{"formula": "BiRhBaO6", "sg": "P312", "xc": "BEEF-vdW", "net magnetic moment μ [μB/atom]": 0.22}
{"formula": "PVS4", "sg": "C2/m", "case": "sheet, number of layers: 1", "xc": "rVV10", "net magnetic moment μ [μB/atom]": 0.06}
{"formula": "Li3UO4", "sg": "I4/mmm", "case": "(100) surface, 4.4 Å film", "xc": "DFT-PBEsol", "net magnetic moment μ [μB/atom]": 0.12}
{"formula": "hexagonal holmium oxide", "xc": "DFT-PBEsol", "remark": "not the ground state", "net magnetic moment μ [μB/atom]": 1.60}
{"formula": "Sn6Fe4Y", "case": "(001) film, ~9 Å thick, indexed on the ordered crystal's axes", "xc": "DFT-HSE06", "net magnetic moment μ [μB/atom]": 0.89}
{"formula": "TiMnRuSn", "sg": "F-43m", "xc": "DFT (LDA)", "net magnetic moment μ [μB/atom]": 0.22}
{"formula": "AgEuSeF", "case": "(101) film, thickness of about 11 Å, with substitution of the outermost Se by Te", "xc": "HSE12s", "net magnetic moment μ [μB/atom]": 1.75}
{"formula": "Cu6Co", "sg": "R-3m", "xc": "DFT-PBEsol", "net magnetic moment μ [μB/atom]": 0.21}
{"formula": "Ni6CoFe", "sg": "Fm-3m", "xc": "GAM", "net magnetic moment μ [μB/atom]": 1.14}
{"formula": "MnFe2CoNi2", "sg": "P4/mmm", "case": "(110) surface, 3.4 Å film", "xc": "DFT-PBEsol", "net magnetic moment μ [μB/atom]": 2.06}
{"formula": "Hf2Mn3Ge", "sg": "P63/mmc", "case": "(10-10) surface, 8.5 Å film", "xc": "DFT-r2SCAN", "net magnetic moment μ [μB/atom]": 1.47}
{"formula": "SmCo2B2", "sg": "I4/mmm", "xc": "optB86b-vdW+U", "net magnetic moment μ [μB/atom]": 1.19}
{"formula": "Fe5Co4Ni", "sg": "P4/m", "measured": "Fe5Co4Ni (alloy, Im-3m): saturation moment per atom 2.126 μB (300 K, VSM saturation at room temperature)", "xc": "TM", "net magnetic moment μ [μB/atom]": 2.16}
{"formula": "Rh3Cr", "sg": "Pm-3m", "xc": "DFT-PBEsol", "net magnetic moment μ [μB/atom]": 0.28}
{"formula": "NiCo5Mn6(001) slab", "sg": "Immm", "case": "t_film = 18.0 Å", "xc": "DFT-HSE06", "net magnetic moment μ [μB/atom]": 2.57}
{"formula": "rubidium hexafluororuthenate(V)", "case": "(11-20) film, thickness of about 8 Å, with substitution of the outermost F by Br", "xc": "HISS", "net magnetic moment μ [μB/atom]": 0.38}
{"formula": "WCrFeAl", "sg": "F-43m", "case": "(110) surface, 4.1 Å film", "xc": "DFT-HSE06", "net magnetic moment μ [μB/atom]": 1.10}
{"formula": "RhIrY5O12", "sg": "C2", "xc": "DFT-r2SCAN", "net magnetic moment μ [μB/atom]": 0.16}
{"formula": "Ta2NiF12", "sg": "P-1", "case": "sheet, number of layers: 1", "xc": "HSE03", "net magnetic moment μ [μB/atom]": 0.13}
{"formula": "AlCoRh2(11-20) slab", "sg": "P3m1", "case": "t_film = 8.0 Å", "xc": "DFT-r2SCAN", "net magnetic moment μ [μB/atom]": 0.58}
{"formula": "FeYGe(100) slab", "sg": "I4/mmm", "case": "t_film = 4.0 Å", "xc": "PBEsol+SOC", "net magnetic moment μ [μB/atom]": 0.56}
{"formula": "Mn2La2CGe2(010) slab", "sg": "C2/m", "case": "t_film = 10.2 Å", "xc": "DFT-PBEsol", "remark": "doubtful", "net magnetic moment μ [μB/atom]": 0.31}
{"formula": "Co7Ga3", "sg": "C2/m", "xc": "optB86b-vdW", "net magnetic moment μ [μB/atom]": 0.73}
{"formula": "Rh4VMg3(110) slab", "sg": "P4/mmm", "case": "t_film = 10.8 Å", "xc": "SCAN+rVV10", "net magnetic moment μ [μB/atom]": 0.08}